Computed values

Q: What does r2SCAN+rVV10 give for MgGeBr₄ [#10]?
A: The atomic volume is 28 Å³/atom.

Q: What does r2SCAN+rVV10 give for ZrIrSi [#62]?
A: The bulk modulus B is 220 GPa.

Task: estimate the r2SCAN result for the (11-20) surface of Ti2TaMo2 [R-3m].
Answer: vacuum work function 4.5 eV

Q: What does r2SCAN+rVV10, without spin-orbit coupling, over all directions give for Mg₂SnGeP₄ [#82]?
A: The conduction-band effective mass is 0.55 m0.

Q: What does r2SCAN give for PrGa₄ [#74]?
A: The average formation energy E_f for a vacancy set is 0.62 eV.

Task: estimate the r2SCAN result for the (100) surface of ferrite (Fe).
Answer: adsorption energy of the undissociated N₂ molecule with the r²SCAN meta-GGA -0.67 eV

Q: What does r2SCAN give for Ti₂Pd₉Bi [#123]?
A: The net magnetization is 0.0 μ_B/atom.

Task: estimate the PBEsol result for Ti₄AlC₃ [#194].
Answer: atomic volume 12 Å³/atom

Task: estimate the r2SCAN result for the (100) surface of Pd7Ge [Fm-3m].
Answer: E_surf 1.6 J/m2

Task: estimate the r2SCAN+rVV10 result for a BaZnVF₇(101̄) slab [#14].
Answer: E_surf 0.7 J/m2

Task: estimate the an optimally tuned hybrid (PBE-based) result for cubic Y₂O₃ [#206].
Answer: tuned short-range Hartree–Fock exchange fraction 27.1 % and position variance ⟨r²⟩ − ⟨r⟩² of the tuning Wannier function 1.19 Å²

Q: What does r2SCAN+U+rVV10 give for GdCrO3 [Pnma]?
A: The minimum eigenvalue of the hole effective-mass tensor is 3.73 m0, the effective hole mass mh* along the direction of largest mass is 4.16 m0, the absolute VBM offset between spin channels is 0.00 eV and the separation ΔE between the top valence band and the next lower band at the hole band edge is 0.00 eV.

Q: What does r2SCAN give for Ir₅ZnGa₄ [#123]?
A: The formation energy from the elements is -0.4 eV/atom.

Task: estimate the r2SCAN result for Cu₂As [#129].
Answer: atomic volume 14 Å³/atom
Measurements on it find a volume of 14.21 Å³/atom (diffraction).

Q: What does HSE06 give for GaAl₃As₄ [#215]?
A: The net magnetization is 0.0 μ_B/atom.

Task: estimate the r2SCAN result for GdCrB4 [Pbam] (remark: the magnetic order is undecided).
Answer: net magnetization 0.0 μ_B/atom